Relaxed structures from a DFT study of Ni on Y's site in YF3 (Pnma)

They can include metastable forms and reference structures, such as a clean host or a free molecule. Learned potentials proposed many of the starting structures, and made any amorphous part.

A periodic cell (F72NiY23, charge +1, net moment 4 μB), relaxed in DD-RSH-CAM with forces of up to 0.17 eV/Å left:
96
Lattice="6.3732 -6.8609 4.3766 -6.3732 -6.8609 -4.3766 6.3732 0 -8.7532" pbc="T T T"
F 1.939 -6.337 -11.611
Y 2.365 -8.602 -10.609
F 1.023 -7.257 -9.314
Y 5.585 -8.376 -9.075
F 2.992 -5.125 -9.114
Y 5.528 -1.781 -8.972
F 3.343 -8.542 -8.355
Y 0.817 -5.13 -8.377
F -1.086 -6.425 -8.211
F 5.355 -6.338 -8.234
F 5.371 -3.868 -8.183
F 5.583 -13.34 -8.14
F 6.301 -11.107 -7.665
F 2.104 -10.765 -7.082
F 8.713 -10.623 -7.107
F 2.139 -6.415 -7.082
F 8.588 -6.365 -7.06
F 2.138 -3.873 -7.078
F 0.15 -8.543 -7.025
F 6.517 -8.506 -6.999
F 8.623 -3.866 -7.042
F 6.572 -1.766 -6.939
Y 3.949 -12.072 -6.842
Y 4.04 -5.142 -6.801
Y 2.326 -8.573 -6.316
Y 8.729 -8.577 -6.328
Y 2.31 -1.745 -6.317
F 4.268 -9.903 -6.19
F -0.206 -5.133 -6.191
F 6.237 -5.136 -6.151
F 6.062 -11.997 -6.056
F 4.226 -7.309 -6.06
F 4.215 -0.442 -6.066
F -2.26 -7.284 -6.013
F 4.229 -2.993 -6.04
F 0.966 -9.822 -4.98
F 7.382 -9.883 -4.948
F 0.964 -7.276 -4.945
F 7.418 -7.305 -4.929
F 0.993 -3.008 -4.924
F 7.43 -3.006 -4.89
F 3.034 -12.011 -4.837
F 3.015 -5.144 -4.786
Y 5.53 -8.596 -4.698
Y 5.54 -1.717 -4.664
Y -0.899 -8.542 -4.637
F 9.578 -5.13 -4.64
Y 0.851 -11.993 -4.255
F 3.317 -8.617 -4.081
Y 0.778 -5.154 -4.112
Y 7.182 -5.162 -4.116
F 3.331 -1.73 -4.047
F 9.726 -8.584 -3.941
F -1.158 -6.356 -3.867
F 5.32 -6.433 -3.87
F -1.119 -3.865 -3.856
F 5.321 -3.873 -3.851
F 5.272 -10.727 -3.842
F -2.975 -8.582 -3.829
F -0.963 -10.737 -3.705
F 2.097 -13.299 -2.859
F 2.091 -10.712 -2.849
F 2.139 -6.438 -2.793
F 2.13 -3.89 -2.768
F 8.479 -6.44 -2.736
F 6.51 -8.621 -2.641
F 0.089 -8.414 -2.62
F 0.157 -1.75 -2.638
Y 3.941 -12.001 -2.494
Y 3.99 -5.166 -2.493
Y -2.37 -5.067 -2.375
Y 2.323 -1.764 -2.069
Y 2.3 -8.572 -1.972
F 6.176 -5.156 -1.837
F -0.159 -5.118 -1.807
F 4.211 -7.31 -1.669
F 4.125 -9.886 -1.631
F -2.251 -7.216 -1.639
F -2.075 -2.964 -1.587
F 4.196 -2.981 -1.637
F -2.05 -9.87 -1.459
F -0.127 -12.023 -1.383
F 2.536 -12.031 -0.585
F 0.949 -9.62 -0.605
F 7.364 -7.318 -0.614
F 1.089 -7.156 -0.567
F 1.099 -0.534 -0.615
F 1.076 -2.993 -0.549
F 3.059 -5.122 -0.433
Y 5.493 -8.58 -0.277
Ni 0.903 -12.55 0.083
Y 0.92 -5.095 0.279
F 3.385 -8.487 0.435
F 5.412 -6.384 0.636
Y 4.112 -5.151 2.013
F 4.262 -7.285 2.82

A periodic cell (F72NiY23, charge +3), relaxed in HSE06 with forces of up to 0.19 eV/Å left:
96
Lattice="6.3732 -6.8609 4.3766 -6.3732 -6.8609 -4.3766 6.3732 0 -8.7532" pbc="T T T"
F 1.844 -6.254 -11.649
Y 2.303 -8.655 -10.682
F 1.041 -7.279 -9.391
F 2.936 -5.116 -9.275
Y 5.512 -1.84 -9.053
Y 5.437 -8.4 -9.046
Y 0.794 -5.128 -8.482
F 5.47 -10.665 -8.383
F 3.304 -8.553 -8.393
F 5.275 -6.347 -8.331
F 5.294 -3.901 -8.327
F 5.778 -13.187 -8.204
F -1.084 -6.455 -8.21
F 7.127 -10.809 -7.945
F 2.121 -10.715 -7.085
F 6.566 -8.51 -7.075
F 2.131 -6.406 -7.125
F 8.562 -6.368 -7.066
F 8.542 -3.888 -7.092
F 2.138 -3.846 -7.141
F 6.547 -1.759 -7.061
F 0.145 -8.551 -6.997
Y 4.023 -11.978 -6.804
Y 4.016 -5.127 -6.806
Y 2.331 -1.715 -6.35
Y 2.324 -8.546 -6.33
Y 8.73 -8.425 -6.26
F 6.252 -5.138 -6.253
F -0.193 -5.151 -6.184
F 4.275 -0.423 -6.162
F 4.261 -9.819 -6.132
F 4.254 -7.282 -6.093
F 4.257 -2.98 -6.1
F 6.014 -11.954 -5.969
F -2.191 -7.279 -5.999
F 7.433 -9.842 -5.045
F -5.204 -7.326 -4.955
F 1.028 -9.82 -4.921
F 1.013 -7.304 -4.881
F 7.421 -7.248 -4.917
F 1.021 -2.987 -4.913
F 7.413 -3.012 -4.933
F 3.088 -11.95 -4.768
F 3.024 -5.148 -4.796
Y 5.544 -8.565 -4.688
F 9.563 -5.133 -4.689
Y 5.543 -1.702 -4.685
Y -0.86 -8.576 -4.622
Y 0.898 -11.994 -4.241
Y 0.843 -5.143 -4.181
Y 7.203 -5.125 -4.105
F 3.349 -1.718 -4.079
F 3.351 -8.558 -4.029
F 9.716 -8.546 -4.035
F -3.037 -8.564 -3.934
F 5.321 -6.406 -3.883
F 5.309 -3.854 -3.876
F 5.306 -10.663 -3.807
F -1.083 -6.429 -3.807
F -1.093 -3.896 -3.84
F -0.938 -10.742 -3.695
F 2.143 -13.314 -2.826
F 2.159 -3.88 -2.766
F 2.081 -10.675 -2.699
F 2.145 -6.42 -2.735
F 8.502 -6.395 -2.705
Y 4.009 -11.998 -2.552
F 6.532 -8.583 -2.639
Y 4.039 -5.146 -2.487
F 0.136 -1.733 -2.526
F 0.146 -8.666 -2.373
Y -2.217 -5.137 -2.342
Y 2.418 -1.784 -2.087
Y 2.42 -8.507 -2.025
F -0.093 -5.155 -1.795
F 6.217 -5.129 -1.826
F -2.302 -7.255 -1.708
F 4.285 -7.285 -1.659
F -2.212 -2.971 -1.716
F 4.17 -9.888 -1.593
F -2.141 -9.85 -1.608
F 4.259 -3.005 -1.627
F 0.176 -12.062 -1.45
F 7.398 -7.312 -0.577
F 1.098 -2.97 -0.55
F 2.593 -12.092 -0.517
F 1.087 -7.383 -0.498
F 3.086 -5.151 -0.381
Y 5.53 -8.572 -0.256
Ni 0.995 -12.597 0.016
Y 0.889 -5.144 0.269
F 3.325 -8.503 0.394
F 5.43 -6.386 0.658
F 2.271 -10.58 1.377
Y 4.041 -5.124 1.931
F 4.318 -7.226 2.814

A periodic cell (F72NiY23, charge +3), relaxed in HSE06 with forces of up to 0.12 eV/Å left:
96
Lattice="6.3732 -6.8609 4.3766 -6.3732 -6.8609 -4.3766 6.3732 0 -8.7532" pbc="T T T"
F 1.858 -6.25 -11.652
Y 2.302 -8.641 -10.679
F 1.038 -7.273 -9.383
F 2.935 -5.126 -9.284
Y 5.464 -8.372 -9.056
Y 5.522 -1.825 -9.047
Y 0.796 -5.122 -8.492
F 5.306 -10.666 -8.449
F 3.32 -8.55 -8.397
F 5.291 -6.334 -8.327
F 5.295 -3.886 -8.325
F 5.787 -13.177 -8.217
F -1.087 -6.449 -8.214
F 7.128 -10.937 -8.111
F 2.124 -10.716 -7.084
F 6.577 -8.553 -7.1
F 2.14 -6.404 -7.127
F 8.552 -6.353 -7.06
F 8.544 -3.874 -7.082
F 2.142 -3.848 -7.142
F 6.543 -1.758 -7.051
F 0.139 -8.553 -6.991
Y 4.01 -12 -6.776
Y 4.024 -5.12 -6.8
Y 2.325 -8.545 -6.336
Y 2.328 -1.716 -6.346
Y 8.726 -8.401 -6.24
F -0.195 -5.155 -6.183
F 6.247 -5.125 -6.236
F 4.278 -0.428 -6.166
F 4.256 -9.825 -6.125
F 4.267 -7.288 -6.101
F 4.252 -2.979 -6.094
F 6.011 -11.931 -5.976
F -2.194 -7.286 -6.002
F 7.429 -9.821 -5.018
F -5.185 -7.365 -4.95
F 1.036 -9.822 -4.92
F 1.021 -7.305 -4.889
F 7.398 -7.237 -4.922
F 1.023 -2.99 -4.919
F 7.418 -3 -4.92
F 3.082 -11.957 -4.758
F 3.03 -5.151 -4.796
Y 5.535 -8.569 -4.673
F 9.553 -5.134 -4.693
Y 5.54 -1.699 -4.685
Y -0.858 -8.58 -4.632
Y 0.892 -11.997 -4.232
Y 0.845 -5.142 -4.185
Y 7.194 -5.115 -4.1
F 3.344 -1.711 -4.084
F 3.347 -8.554 -4.033
F 9.719 -8.536 -4.034
F -3.005 -8.571 -3.901
F 5.311 -6.404 -3.876
F 5.305 -3.848 -3.871
F 5.3 -10.663 -3.799
F -1.07 -6.437 -3.81
F -1.09 -3.904 -3.837
F -0.937 -10.738 -3.695
F 2.144 -13.315 -2.824
F 2.155 -3.883 -2.77
F 2.082 -10.677 -2.7
F 2.144 -6.42 -2.739
F 8.492 -6.399 -2.707
F 6.522 -8.579 -2.628
Y 4.009 -12.001 -2.539
Y 4.036 -5.143 -2.483
F 0.124 -1.742 -2.536
F 0.152 -8.658 -2.378
Y -2.206 -5.155 -2.346
Y 2.397 -1.781 -2.096
Y 2.417 -8.511 -2.032
F -0.086 -5.164 -1.791
F 6.211 -5.123 -1.819
F -2.287 -7.257 -1.7
F 4.272 -7.283 -1.654
F -2.235 -2.984 -1.715
F -2.131 -9.85 -1.595
F 4.161 -9.884 -1.585
F 4.245 -3.002 -1.627
F 0.181 -12.1 -1.481
F 7.397 -7.312 -0.571
F 1.095 -2.982 -0.555
F 2.626 -12.103 -0.513
F 1.104 -7.37 -0.498
F 3.086 -5.144 -0.374
Y 5.526 -8.573 -0.253
Ni 1.007 -12.603 -0.003
Y 0.892 -5.115 0.271
F 3.345 -8.484 0.431
F 5.421 -6.384 0.653
F 2.358 -10.537 1.469
Y 4.041 -5.118 1.918
F 4.315 -7.217 2.818

A periodic cell (F72NiY23, charge +2, net moment 1 μB), relaxed in HSE06 with forces of up to 0.20 eV/Å left:
96
Lattice="6.3732 -6.8609 4.3766 -6.3732 -6.8609 -4.3766 6.3732 0 -8.7532" pbc="T T T"
F 1.9 -6.24 -11.682
Y 2.299 -8.632 -10.7
F 1.03 -7.248 -9.413
F 2.991 -5.135 -9.201
Y 5.408 -8.544 -8.981
Y 5.55 -1.811 -9.048
Y 0.8 -5.11 -8.482
F 3.23 -8.507 -8.424
F 5.03 -10.545 -8.276
F 5.299 -6.4 -8.326
F 5.324 -3.907 -8.308
F 5.818 -13.105 -8.212
F -1.075 -6.438 -8.215
F 2.124 -10.693 -7.121
F 2.107 -6.395 -7.102
F 8.558 -6.398 -7.094
F 8.508 -3.89 -7.116
F 2.142 -3.84 -7.117
F 6.542 -1.741 -7.061
F 6.554 -8.558 -6.991
F 0.141 -8.549 -7.017
Y 4.073 -11.908 -6.854
Y 4.018 -5.13 -6.83
Y 2.346 -1.688 -6.352
Y 2.304 -8.539 -6.335
Y 8.747 -8.441 -6.234
F 6.239 -5.161 -6.242
F -0.201 -5.149 -6.175
F 4.304 -0.407 -6.183
F 4.245 -7.282 -6.112
F 4.261 -2.977 -6.101
F 6.041 -11.882 -5.953
F 4.176 -9.794 -5.998
F -2.171 -7.296 -6.02
F 7.462 -9.825 -4.963
F -5.211 -7.353 -4.97
F 7.391 -2.995 -4.957
F 1.028 -9.822 -4.935
F 1.002 -7.307 -4.879
F 7.423 -7.249 -4.904
F -3.691 -5.272 -4.932
F 1.028 -2.987 -4.921
F 3.094 -11.957 -4.774
F 3.028 -5.166 -4.798
F 9.414 -5.175 -4.796
Y 5.547 -8.561 -4.686
Y 5.538 -1.684 -4.698
Y -0.87 -8.585 -4.599
Y 0.904 -12 -4.247
Y 0.84 -5.14 -4.181
Y 7.207 -5.119 -4.116
F 3.345 -1.702 -4.084
F -3.052 -8.557 -3.963
F 3.347 -8.496 -3.993
F 9.733 -8.541 -4.027
F 5.313 -6.411 -3.881
F 5.301 -3.848 -3.875
F 5.313 -10.646 -3.771
F -1.083 -6.43 -3.811
F -1.074 -3.903 -3.818
F -0.939 -10.759 -3.727
F 2.148 -13.32 -2.833
F 2.171 -3.876 -2.783
F 2.089 -10.679 -2.723
F 2.123 -6.413 -2.713
F 8.519 -6.372 -2.704
Y 4.004 -12.002 -2.558
F 6.527 -8.562 -2.622
F 0.147 -1.739 -2.552
Y 4.039 -5.151 -2.492
F 0.145 -8.679 -2.426
Y -2.199 -5.163 -2.318
Y 2.408 -1.778 -2.067
Y 2.393 -8.524 -2.024
F -0.068 -5.183 -1.787
F 6.218 -5.133 -1.833
F -2.172 -9.826 -1.722
F -2.279 -7.278 -1.702
F -2.15 -2.982 -1.659
F 4.146 -9.888 -1.567
F 4.258 -7.284 -1.642
F 4.254 -3.016 -1.623
F 0.195 -12.049 -1.495
F 7.404 -7.305 -0.581
F 1.09 -3.005 -0.571
F 1.081 -7.501 -0.467
F 3.074 -5.161 -0.387
Y 5.531 -8.574 -0.253
Ni 1.04 -12.562 -0.027
Y 0.875 -5.177 0.272
F 0.894 -10.896 0.531
F 3.394 -8.493 0.479
F 5.431 -6.389 0.653
F 2.407 -10.586 1.562
Y 4.028 -5.122 1.921
F 4.333 -7.211 2.835

A periodic cell (F72NiY23, net moment 3 μB), relaxed in HSE06:
96
Lattice="6.3732 -6.8609 4.3766 -6.3732 -6.8609 -4.3766 6.3732 0 -8.7532" pbc="T T T"
F 2.23 -6.492 -11.457
Y 2.353 -8.557 -10.673
F 1.051 -7.314 -9.247
F 3.015 -5.162 -9.123
Y 5.551 -8.519 -9
Y 5.557 -1.673 -8.983
Y 0.806 -5.165 -8.449
F 3.369 -8.572 -8.349
F 5.691 -10.822 -8.169
F 5.34 -6.402 -8.214
F 5.314 -3.862 -8.232
F -1.075 -6.47 -8.145
F 8.31 -10.844 -7.261
F 2.165 -10.741 -7.083
F 2.142 -6.431 -7.074
F 8.537 -6.401 -7.087
F 2.121 -3.866 -7.093
F 8.563 -3.869 -7.076
F 6.554 -8.528 -6.981
Y 4.111 -12.062 -6.862
F 0.136 -8.574 -6.948
F 6.518 -1.762 -6.908
Y 4.024 -5.132 -6.823
Y 2.356 -8.58 -6.319
Y 8.727 -8.549 -6.279
Y 2.331 -1.727 -6.306
F -0.193 -5.146 -6.159
F 6.241 -5.126 -6.173
F 4.294 -9.844 -6.117
F -2.213 -7.268 -5.982
F 4.251 -7.287 -6.045
F 4.222 -3.004 -6.035
F 4.197 -0.465 -5.987
F 6.08 -12.072 -5.937
F 7.423 -9.878 -4.963
F 1.046 -9.842 -4.947
F 1.033 -7.283 -4.901
F 7.427 -7.283 -4.915
F 0.986 -3.01 -4.914
F 7.45 -3 -4.88
F 3.091 -11.995 -4.786
F 3.018 -5.13 -4.771
F 9.461 -5.127 -4.754
Y -0.846 -8.568 -4.653
Y 5.554 -8.58 -4.675
Y 5.533 -1.719 -4.651
Y 0.892 -12.009 -4.22
Y 0.787 -5.135 -4.101
Y 7.232 -5.136 -4.104
F 3.345 -8.573 -4.042
F 9.674 -8.579 -3.995
F 3.32 -1.75 -3.971
F -2.971 -8.644 -3.919
F -1.155 -3.9 -3.86
F 5.33 -3.862 -3.853
F -0.961 -10.745 -3.754
F 5.305 -10.693 -3.802
F 11.627 -6.509 -3.808
F -1.112 -6.416 -3.85
F 5.325 -6.421 -3.849
F 2.116 -13.296 -2.811
F 2.12 -10.696 -2.799
F 2.146 -6.403 -2.748
F 8.513 -6.423 -2.717
F 2.119 -3.867 -2.726
F 6.518 -8.587 -2.623
F 0.163 -8.536 -2.609
F 0.11 -1.785 -2.595
Y 3.986 -12.007 -2.509
Y 4.013 -5.117 -2.484
Y -2.401 -5.194 -2.404
Y 2.365 -8.515 -2.022
Y 2.312 -1.707 -1.916
F -0.167 -5.151 -1.808
F 6.217 -5.132 -1.82
F -2.261 -3.044 -1.666
F -2.071 -9.896 -1.552
F 4.172 -9.85 -1.643
F -2.082 -7.314 -1.619
F 4.239 -7.272 -1.636
F 4.235 -3 -1.637
F 0.027 -11.995 -1.545
F 1.114 -9.752 -0.607
F 1.066 -7.263 -0.557
F 7.384 -7.318 -0.577
F 2.713 -11.999 -0.531
F 1.061 -3.038 -0.522
F 1.056 -0.542 -0.543
F 3.069 -5.143 -0.392
Y 5.499 -8.586 -0.242
Ni 0.98 -11.54 -0.018
Y 0.854 -5.122 0.275
F 3.332 -8.567 0.432
F 5.406 -6.397 0.623
Y 4.052 -5.14 1.952
F 4.246 -7.301 2.713

A periodic cell (F72NiY23, charge -3), relaxed in HSE06 with forces of up to 0.16 eV/Å left:
96
Lattice="6.3732 -6.8609 4.3766 -6.3732 -6.8609 -4.3766 6.3732 0 -8.7532" pbc="T T T"
F 2.195 -6.477 -11.38
Y 2.325 -8.51 -10.701
F 1.017 -7.304 -9.241
F 3.043 -5.134 -9.095
Y 5.571 -8.574 -9.049
Y 5.569 -1.679 -9.011
Y 0.816 -5.144 -8.5
F 3.324 -8.513 -8.333
F 5.34 -6.412 -8.186
F 5.336 -3.856 -8.186
F -1.039 -6.454 -8.115
F 5.208 -10.541 -8.046
F 2.15 -10.719 -7.107
F 2.121 -6.421 -7.092
F 8.517 -6.427 -7.105
F 2.117 -3.868 -7.1
F 8.514 -3.864 -7.121
F 8.587 -10.629 -6.995
F 0.157 -8.617 -6.955
Y 4.07 -12.04 -6.858
F 6.495 -8.499 -6.909
Y 4.012 -5.143 -6.87
F 6.481 -1.769 -6.89
Y 2.357 -8.575 -6.309
Y 8.736 -8.596 -6.312
Y 2.345 -1.727 -6.33
F -0.12 -5.142 -6.121
F 6.199 -5.136 -6.139
F -2.08 -7.345 -5.989
F 4.214 -7.27 -6.021
F 4.21 -3.008 -6.035
F 6.029 -12.027 -5.935
F 4.191 -9.826 -5.946
F 4.139 -0.465 -5.88
F 1.071 -9.863 -4.922
F 7.378 -9.843 -4.886
F 1.059 -7.307 -4.933
F 7.42 -7.288 -4.895
F 1.066 -2.987 -4.945
F 7.421 -2.992 -4.89
F 3.043 -11.977 -4.833
F 3.031 -5.14 -4.789
F 9.317 -5.141 -4.782
Y 5.529 -8.569 -4.655
F -3.026 -5.152 -4.726
Y -0.817 -8.593 -4.623
Y 5.523 -1.718 -4.63
Y 0.901 -12.031 -4.167
Y 0.824 -5.136 -4.064
Y 7.211 -5.139 -4.107
F -3.003 -8.598 -3.987
F 9.638 -8.639 -4.009
F 3.336 -8.549 -3.969
F 5.319 -6.42 -3.859
F 5.313 -3.863 -3.851
F 3.372 -1.807 -3.918
F -1.001 -10.719 -3.819
F 5.328 -10.695 -3.75
F -0.979 -6.463 -3.813
F -0.988 -3.82 -3.831
F 11.437 -6.676 -3.684
F 2.317 -13.347 -2.819
F 2.143 -6.432 -2.766
F 2.154 -3.857 -2.75
F 2.184 -10.724 -2.734
F 8.505 -6.437 -2.728
F 0.213 -1.694 -2.662
F 0.186 -8.583 -2.604
F 6.52 -8.545 -2.588
Y -2.463 -5.129 -2.555
Y 4.012 -5.149 -2.472
Y 4.044 -12.006 -2.365
F 0.119 -12.393 -2.194
Y 2.36 -8.577 -1.889
Y 2.362 -1.704 -1.87
F -0.149 -5.129 -1.81
F 6.244 -5.135 -1.845
F -2.236 -9.735 -1.678
F 4.235 -7.3 -1.725
F 4.255 -9.821 -1.632
F -2.079 -7.26 -1.631
F -2.058 -2.971 -1.644
F 4.262 -3.035 -1.627
Ni -0.35 -11.497 -0.664
F 7.452 -7.3 -0.559
F 1.044 -7.204 -0.582
F 1.046 -3.057 -0.568
F 1.149 -9.635 -0.453
F 2.966 -5.141 -0.519
F 1.069 -0.604 -0.521
Y 5.546 -8.551 -0.273
F 5.255 -6.416 0.349
Y 0.854 -5.136 0.265
F 3.394 -8.516 0.393
Y 4.13 -5.127 2.017
F 4.26 -7.316 2.691

A periodic cell (F72NiY23, charge +3), relaxed in DD-RSH-CAM with forces of up to 0.18 eV/Å left:
96
Lattice="6.3732 -6.8609 4.3766 -6.3732 -6.8609 -4.3766 6.3732 0 -8.7532" pbc="T T T"
F 1.86 -6.24 -11.722
Y 2.304 -8.639 -10.677
F 1.022 -7.281 -9.395
F 2.914 -5.124 -9.315
Y 5.477 -8.336 -9.072
Y 5.533 -1.819 -9.058
Y 0.796 -5.126 -8.498
F 5.208 -10.669 -8.429
F 3.352 -8.548 -8.379
F 5.309 -6.319 -8.317
F 5.303 -3.884 -8.319
F 5.826 -13.173 -8.216
F 7.134 -11.038 -8.185
F -1.079 -6.446 -8.197
F 2.154 -3.855 -7.159
F 2.135 -10.727 -7.086
F 6.607 -8.555 -7.149
F 2.159 -6.397 -7.143
F 8.565 -6.334 -7.057
F 8.564 -3.867 -7.086
F 6.559 -1.764 -7.071
F 0.157 -8.553 -7.008
Y 4.031 -5.116 -6.784
Y 3.983 -12.03 -6.731
Y 2.325 -8.547 -6.342
Y 2.317 -1.726 -6.345
Y 8.726 -8.364 -6.216
F -0.211 -5.157 -6.169
F 6.241 -5.113 -6.227
F 4.238 -9.832 -6.103
F 4.262 -7.29 -6.088
F 4.242 -2.977 -6.081
F 4.251 -0.442 -6.131
F -2.208 -7.295 -5.99
F 5.972 -11.936 -5.947
F 7.414 -9.806 -5.04
F -5.19 -7.374 -4.983
F 1.017 -9.817 -4.932
F 1.015 -7.31 -4.903
F 7.368 -7.229 -4.938
F 1.003 -2.987 -4.932
F 7.408 -2.994 -4.928
F 3.021 -5.143 -4.814
F 3.066 -11.964 -4.75
Y 5.524 -8.571 -4.66
F 9.539 -5.131 -4.696
Y 5.533 -1.7 -4.67
Y -0.865 -8.578 -4.632
Y 0.882 -11.995 -4.221
Y 0.857 -5.142 -4.203
Y 7.196 -5.111 -4.097
F 3.346 -1.722 -4.072
F 3.355 -8.551 -4.031
F 9.725 -8.528 -4.028
F -2.978 -8.567 -3.868
F 5.318 -6.394 -3.856
F 5.318 -3.85 -3.854
F 5.31 -10.669 -3.781
F -1.038 -6.438 -3.78
F -1.069 -3.916 -3.807
F -0.935 -10.736 -3.687
F 2.156 -13.32 -2.852
F 2.169 -6.412 -2.766
F 2.171 -3.885 -2.788
F 2.101 -10.674 -2.731
F 6.538 -8.579 -2.652
F 8.491 -6.407 -2.713
Y 4.004 -12.005 -2.533
Y 4.046 -5.138 -2.469
F 0.117 -1.75 -2.543
F 0.161 -8.65 -2.369
Y -2.148 -5.165 -2.303
Y 2.418 -8.503 -2.058
Y 2.381 -1.776 -2.1
F -0.065 -5.171 -1.759
F 6.207 -5.119 -1.807
F -2.291 -7.249 -1.679
F -2.252 -2.981 -1.7
F 4.142 -9.87 -1.563
F -2.134 -9.835 -1.58
F 4.254 -7.29 -1.64
F 4.226 -2.991 -1.619
F 0.176 -12.147 -1.481
F 2.571 -12.133 -0.585
F 7.373 -7.318 -0.579
F 1.085 -2.996 -0.568
F 1.113 -7.349 -0.52
F 3.077 -5.138 -0.379
Y 5.513 -8.57 -0.234
Ni 1.002 -12.617 -0.032
Y 0.906 -5.1 0.288
F 3.369 -8.472 0.484
F 5.418 -6.372 0.656
F 2.426 -10.524 1.44
Y 4.049 -5.111 1.927
F 4.306 -7.213 2.828

A periodic cell (F72NiY23, charge +2, net moment 1 μB), relaxed in DD-RSH-CAM with forces of up to 0.13 eV/Å left:
96
Lattice="6.3732 -6.8609 4.3766 -6.3732 -6.8609 -4.3766 6.3732 0 -8.7532" pbc="T T T"
F 1.914 -6.27 -11.735
Y 2.292 -8.63 -10.7
F 1.008 -7.257 -9.422
F 2.97 -5.138 -9.235
Y 5.553 -1.822 -9.066
Y 5.398 -8.558 -8.956
Y 0.801 -5.107 -8.486
F 3.229 -8.494 -8.417
F 5.305 -6.395 -8.317
F 5.327 -3.913 -8.313
F 5.871 -13.104 -8.206
F 4.972 -10.526 -8.25
F -1.065 -6.432 -8.194
F 2.131 -10.692 -7.129
F 2.122 -6.38 -7.118
F 8.571 -6.383 -7.094
F 8.516 -3.884 -7.128
F 2.158 -3.84 -7.135
F 6.548 -1.747 -7.09
F 0.159 -8.547 -7.042
F 6.577 -8.544 -7.003
Y 4.073 -11.899 -6.843
Y 4.024 -5.131 -6.821
Y 2.339 -1.68 -6.354
Y 2.299 -8.535 -6.348
Y 8.736 -8.398 -6.208
F 6.231 -5.151 -6.237
F -0.21 -5.146 -6.164
F 4.279 -0.416 -6.158
F 4.232 -7.278 -6.095
F 4.246 -2.972 -6.094
F 4.161 -9.778 -5.979
F -2.184 -7.304 -6.004
F 6.011 -11.892 -5.92
F 1.01 -9.815 -4.952
F 7.45 -9.808 -4.978
F -5.216 -7.357 -5.013
F -3.74 -5.301 -4.981
F 7.371 -2.986 -4.974
F 0.995 -7.308 -4.901
F 7.399 -7.236 -4.91
F 1.008 -2.981 -4.936
F 3.089 -11.952 -4.782
F 3.023 -5.154 -4.815
F 9.386 -5.174 -4.822
Y 5.532 -8.556 -4.671
Y 5.527 -1.679 -4.691
Y -0.871 -8.586 -4.59
Y 0.913 -11.998 -4.256
Y 0.858 -5.139 -4.202
Y 7.207 -5.106 -4.113
F 3.347 -1.708 -4.075
F 3.361 -8.492 -3.974
F 9.741 -8.531 -4.028
F -3.031 -8.561 -3.938
F 5.321 -6.398 -3.862
F 5.308 -3.849 -3.862
F 5.325 -10.648 -3.757
F -1.047 -6.439 -3.778
F -1.054 -3.925 -3.787
F -0.928 -10.76 -3.72
F 2.166 -13.32 -2.868
F 2.115 -10.675 -2.756
F 2.185 -3.876 -2.799
F 2.146 -6.407 -2.739
F 8.529 -6.365 -2.721
Y 4.002 -12.002 -2.557
F 6.54 -8.558 -2.638
F 0.144 -1.752 -2.568
Y 4.045 -5.146 -2.482
F 0.157 -8.685 -2.429
Y -2.145 -5.195 -2.275
Y 2.401 -1.774 -2.073
Y 2.388 -8.511 -2.031
F -0.046 -5.19 -1.762
F 6.209 -5.126 -1.821
F -2.183 -9.82 -1.712
F -2.271 -7.291 -1.682
F -2.201 -2.993 -1.659
F 4.137 -9.874 -1.554
F 4.244 -7.287 -1.621
F 4.241 -3.005 -1.613
F 0.229 -12.077 -1.455
F 7.381 -7.308 -0.594
F 1.075 -3.012 -0.589
F 1.069 -7.489 -0.485
F 3.066 -5.157 -0.391
Y 5.519 -8.575 -0.241
Ni 1.055 -12.594 -0.037
Y 0.885 -5.176 0.286
F 3.395 -8.498 0.51
F 0.927 -11.009 0.558
F 5.439 -6.374 0.666
F 2.432 -10.585 1.539
Y 4.026 -5.1 1.923
F 4.322 -7.211 2.838
